PBEsol gives PbCrF6 in I4/mmm (on the lattice of PbMoF6) a vL (polycrystal) of 3.903 km s⁻¹, a polycrystalline transverse sound velocity of 2.009 km s⁻¹ and a θD from the mean sound velocity of 245.2 K.
PET-MAD-S 1.6 (machine-learned potential) predicts that Ir2CdGa in Fm-3m has a vL (polycrystal) of 4.108 km s⁻¹, a polycrystalline transverse sound velocity of 2.045 km s⁻¹ and a θD from the mean sound velocity of 275.6 K.
CHGNet 0.3.0 (machine-learned potential) predicts that C15 ScIr2 in Fd-3m has a vL (polycrystal) of 4.465 km s⁻¹, a polycrystalline transverse sound velocity of 1.656 km s⁻¹ and a θD from the mean sound velocity of 217.5 K.
MACE-MPA-0 (machine-learned potential) predicts that Ba2CdSeO6 in Fm-3m has a vL (polycrystal) of 4.945 km s⁻¹, a polycrystalline transverse sound velocity of 2.760 km s⁻¹ and a θD from the mean sound velocity of 376.6 K.
PET-OMat-S (machine-learned potential) predicts that WCo3 in Pm-3n has a vL (polycrystal) of 4.826 km s⁻¹, a polycrystalline transverse sound velocity of 1.806 km s⁻¹ and a θD from the mean sound velocity of 266.1 K.
HSE12 predicts that CoLi7 in Fm-3m (remark: not the ground state; doubtful) has a vL (polycrystal) of 5.001 km s⁻¹, a polycrystalline transverse sound velocity of 2.802 km s⁻¹ and a θD from the mean sound velocity of 353.1 K.
GAM gives CrIr in P4/mmm (on the lattice of VIr) a vL (polycrystal) of 4.502 km s⁻¹, a polycrystalline transverse sound velocity of 2.968 km s⁻¹ and a θD from the mean sound velocity of 403.4 K.
EAM (force field) gives Pt7Ag in Fm-3m a vL (polycrystal) of 4.204 km s⁻¹, a polycrystalline transverse sound velocity of 1.782 km s⁻¹ and a θD from the mean sound velocity of 243.1 K.
SevenNet-0 (machine-learned potential) predicts that W4GaTe4Se4 in F-43m has a vL (polycrystal) of 3.381 km s⁻¹, a polycrystalline transverse sound velocity of 1.410 km s⁻¹ and a θD from the mean sound velocity of 165.0 K.
PET-OMat-S (machine-learned potential) predicts that Te in Pm-3m (at 1.5 GPa) has a vL (polycrystal) of 3.370 km s⁻¹, a polycrystalline transverse sound velocity of 1.417 km s⁻¹ and a θD from the mean sound velocity of 150.6 K. As measured, Te (P3121) at ambient pressure has a Debye temperature of 152 K (calorimetric, limit T to 0 K). As measured, Te (P3221) at ambient pressure has a transverse speed of sound of 1.41 km/s (polycrystal, 98% dense, ultrasonic pulse-echo). As measured, Te (hexagonal, P3121) at ambient pressure has a longitudinal speed of sound of 2610 m/s (293 K).
SevenNet-l3i5 (machine-learned potential) predicts that Mg4Ir8Al3Si in Pm-3m has a vL (polycrystal) of 4.567 km s⁻¹, a polycrystalline transverse sound velocity of 2.214 km s⁻¹ and a θD from the mean sound velocity of 306.3 K.
PET-OMAD-S (machine-learned potential) predicts that CaLaAuCd in F-43m (cell parameters taken from CaLaAuZn) has a vL (polycrystal) of 3.542 km s⁻¹, a polycrystalline transverse sound velocity of 1.720 km s⁻¹ and a θD from the mean sound velocity of 198.3 K.
PET-OMat-S (machine-learned potential) predicts that Cu3IrAl8 in Pm-3m has a vL (polycrystal) of 5.450 km s⁻¹, a polycrystalline transverse sound velocity of 2.662 km s⁻¹ and a θD from the mean sound velocity of 350.2 K.
SevenNet-0+D3(BJ) (machine-learned potential) predicts that ZrSi5N8 in F-43m has a vL (polycrystal) of 9.819 km s⁻¹, a polycrystalline transverse sound velocity of 4.466 km s⁻¹ and a θD from the mean sound velocity of 713.9 K.
N12 gives VCuCd2 in P4/mmm (remark: not the ground state) a vL (polycrystal) of 4.171 km s⁻¹, a polycrystalline transverse sound velocity of 2.182 km s⁻¹ and a θD from the mean sound velocity of 283.9 K.
PBEsol predicts that LaHg2Al in Fm-3m has a vL (polycrystal) of 2.820 km s⁻¹, a polycrystalline transverse sound velocity of 0.846 km s⁻¹ and a θD from the mean sound velocity of 100.1 K.